Simulation summary

Calculations on CoNi<sub>3</sub>GeSi<sub>3</sub> (space group Pm) ((001) biaxial strain, ε = -1%) with PBEsol yield a maximum first-shell Ge–neighbour separation r<sub>max</sub> of 2.637 angstrom and a (001) out-of-plane strain of 1.000 %.
Calculations on ZrSi<sub>7</sub>C<sub>8</sub> (space group P3m1) with MACE-MPA-0 (machine-learned potential) yield a lowest zone-center optical phonon frequency (negative if imaginary) of -52.73 1/cm.
Calculations on TaWC2 (space group P4/mmm) (on the lattice of TaNbC2) with PBE yield a ⟨d<sub>NN</sub>⟩ of 2.238 angstrom and a W-site bond length averaged over the 6 nearest neighbours of 2.240 angstrom.
With revPBE+D3(BJ), we obtain for Ba<sub>5</sub>In<sub>4</sub>S<sub>7</sub>Te<sub>4</sub> (space group Imm2) (+2% biaxial strain in (001), no Poisson relaxation) a calculated lowest direct bandgap of 1.173 eV. Measurements on unstrained Ba5In4S7Te4 (Imm2) find a band gap of 2.13 eV (optical absorption edge).
Calculations on PbHfO<sub>3</sub> (space group P4mm) (lattice parameters set to PbTiO<sub>3</sub> values) with PET-OMAD-S (machine-learned potential) yield a lowest zone-center optical phonon frequency (negative if imaginary) of 62.56 1/cm.
With HSE06, we obtain for NiPSe3 (space group R-3) (remark: not the ground state) a net magnetic moment μ of 0.40 μB/atom.
Calculations on InGaP<sub>2</sub> (space group P3m1) ((0001) biaxial strain, ε = +4.5%) with PET-OMat-S+D3(BJ) (machine-learned potential) yield an E(ε) − E(0) of 40.59 meV atom⁻¹ and an avg. in-plane stress (+ = tension) of 5.857 GPa.
With PBE, we obtain for Ti<sub>6</sub>CP<sub>5</sub> (space group P2/m) (remark: doubtful: it includes the strain energy of another functional's geometry) a formation energy from the elements of -1.06 eV per atom.
Calculations on TiRu<sub>3</sub>Al<sub>6</sub> (space group Amm2) (at 20 gigapascals) with r2SCAN yield a density of states within about 0.2 eV of the Fermi energy of 0.315 states/eV per atom.
With PBEsol, we obtain for Mn<sub>2</sub>Cu<sub>3</sub> (space group C2/m) ((001) biaxial strain, ε = +3%) an average volume per atom of 12.2 A^3/atom.
Calculations on Sn<sub>2</sub>CdZnO<sub>4</sub> (space group Cm) with PBE yield a formation energy from the elements of -1.14 eV per atom.
With LDA, we obtain for InGaAsSb (space group Pmm2) ((010) biaxial strain, ε = +1.5%) an E(ε) − E(0) of 4.391 meV atom⁻¹ and an avg. in-plane stress (+ = tension) of 1.631 GPa.